First-principles data

Crystal; Symmetry; System; Method; Remark; Result; lab value
CdV2Te4; C2/m; on the lattice of MgV2Te4; r2SCAN+rVV10; -; net moment 0.57 μB/atom; -
CaMgAu2; P4/mmm; -; DFT-PBEsol; doubtful: it relaxed to a cell whose proportions differ from the given one's by over 8%; volume 20.1 Å³/atom; -
HfRePtSe6; P3m1; on the lattice of HfZrPtSe6; DFT (LDA); -; theoretical band gap 0.00 eV; -
VB; Pnma; -; DFT-PBEsol; -; volume 8.9 Å³/atom; VB (Cmcm): volume = 9.43 Å³/atom (diffraction)
CaY2Al9; R-3m; -; SevenNet-l3i5 (machine-learned potential); -; energy of formation -0.36 eV/atom; -
BaBi2Al2O7; R32; -; hybrid DFT (HSE06); without LO-TO splitting; top optical phonon 937 cm-1; -
Ga2Al4P3As3; P-4m2; -; DFT (LDA); -; energy of formation -0.49 eV/atom; -
ScInAl2N4; P-4m2; (100)-plane biaxial strain: +1.2%; LMBJ; -; theoretical band gap 2.77 eV; -